DFT results

## Ag3PS4 (Pmn21), Cr substituting for Ag (site 1 of 2), 1 in 12
DFT (LDA) results
remark: doubtful: it includes the strain energy of another functional's geometry
substitution energy: 0.8 eV

## Ba2 Ga3 Si1 (P-6m2), Cu_Si, 1 in 4
DFT-HSE06 results
substitution energy: 0.6 eV

## As1 Fe1 Mn1 (P-62m)
DFT-r2SCAN results
volume: 13 Å³/atom
observed: volume 13.38 Å³/atom (diffraction)

## Hf3ZrNi4Ga2BiSb (C2)
HSEsol results
remark: doubtful: it includes the strain energy of another functional's geometry
energy of mixing from Hf3ZrNi4Ga2Sb2 and Hf3ZrNi4Ga2Bi2 in the C2 structure: 1.859 meV/atom

## ordered Cd0.5Zn0.5In2O4 (R3m), neutral H_i, 28-atom cell, from the pure elements
DFT-HSE06 results
remark: doubtful: it includes the strain energy of another functional's geometry
defect formation energy: 0.3 eV

## D022 niobium trialuminide (I4/mmm), Bi_Nb, 1 in 9
PET-OMat-S (machine-learned potential) results
substitution energy: 4.9 eV

## NiAgS4 (P2/c), neutral S-on-Ni antisite, 24-atom cell
PBEsol+DMFT results
largest lasting moment of a d shell in the paramagnet: 0.324 μB
largest instantaneous moment of a d shell: 1.053 μB

## FeCoPt (P-6m2), (11-20) surface, 4.1 Å film
PBEsol+DMFT results
largest lasting moment of a d shell in the paramagnet: 2.858 μB
largest instantaneous moment of a d shell: 2.979 μB

## B1 zirconium nitride, Y_Zr, 1 in 16
SevenNet-0 (machine-learned potential) results
substitution energy: 0.1 eV

## Al3 As2 In4 Sb5 (Cm), Sn_Al (next to 4 Sb), 1 in 9
MACE-MPA-0 (machine-learned potential) results
substitution energy: 0.5 eV

## Sc2AsSb (P4/mmm), (110) surface, 14.0 Å film
DFT-PBEsol results
density of states within about 0.2 eV of the Fermi level: 0.144 states/eV per atom

## Ca1 P1 Pt1(11-20) surface (P-6m2), 16.1 Å film
r²SCAN+D3(BJ)+SOC results
work function: 3.9 eV

## Pt1 Te5 (P2/m)
DFT-r2SCAN results
lattice constant a: 5.209 Å
lattice constant b: 4.130 Å
lattice constant c: 8.404 Å
density: 7.651 g/cm³
mean distance to the nearest neighbour: 2.777 Å
β of the conventional cell: 90.58 °

## Ti2IrGe2 (P4/mnc)
r²SCAN+SOC results
density of states within about 0.4 eV of the Fermi level: 0.645 states/eV per atom

## Al2 Ir1 Ni2 Rh1 Ti2 (P-4m2), Hf_Ti, 1 in 8
BEEF-vdW results
substitution energy: 0.0 eV

## Pd1 Ti1 Zn2 (F-43m), neutral Pd_Zn (next to 4 Pd and 4 Zn), 32-atom cell, from the pure elements
MS-B86bl results
remark: doubtful: it includes the strain energy of another functional's geometry
defect formation energy: 0.0 eV